When InLa₂Te (Cmcm, #63) is calculated with PET-OMAD-S (machine-learned potential), the average volume per atom is 32.4 Å³ per atom.

We ran r2SCAN on HfNTi₄ (C2/c, #15) (+3.6% biaxial strain in the (010) plane) and found that its average volume per atom is 16.5 Å³ per atom.

When Al₅CoTi₃W (P4mm, #99) is calculated with r2SCAN, the average volume per atom is 14.9 Å³ per atom.

We ran r2SCAN on GeMgSe₃Zn (P3m1, #156) and found that its average volume per atom is 20.6 Å³ per atom.

We ran PET-OMAD-S (machine-learned potential) on Ca2Ag5Al2 (P4/mmm) and found that its average volume per atom is 20.2 Å³ per atom.

We ran r2SCAN+rVV10 on CoFeGeMo (F4̄3m, #216) and found that its average volume per atom is 12.4 Å³ per atom.

When FeRu3 (Pmm2) is calculated with PBEsol, the average volume per atom is 12.6 Å³ per atom.

We ran LDA on Y2ZnSnO6 (C2/m) (at 7.5 GPa) and found that its average volume per atom is 11.3 Å³ per atom.

When Co₄Sc₃Ta (P4/mmm, #123) (+1% biaxial strain in the (001) plane) is calculated with PBEsol, the average volume per atom is 14.6 Å³ per atom.

We ran BEEF-vdW on Au₂LiP₂Yb (P3̄m1, #164) and found that its average volume per atom is 18.4 Å³ per atom.

When Na2TeF6 (P-31c) is calculated with r2SCAN, the average volume per atom is 14.7 Å³ per atom.

When CoGaRuTa (F4̄3m, #216) (+1% biaxial strain in the (111) plane) is calculated with r2SCAN, the average volume per atom is 14.1 Å³ per atom.

We ran r2SCAN+rVV10 on C18H12CuS12 (P-1) (+1.5% biaxial strain in the (010) plane) and found that its average volume per atom is 12.6 Å³ per atom. Experiment gives unstrained C18H12CuS12 (P-1) a volume of 12.90 Å³/atom (293 K, diffraction).

We ran PBEsol on V4HfSiN2 (P-6m2) and found that its average volume per atom is 11.9 Å³ per atom.

When Nb₂Se₆Zr (C2/m, #12) is calculated with r2SCAN+D3(BJ), the average volume per atom is 23.6 Å³ per atom.

We ran PBEsol on AuGe₂Pd₈ (C2/m, #12) (-3% biaxial strain in the (001) plane) and found that its average volume per atom is 14.6 Å³ per atom.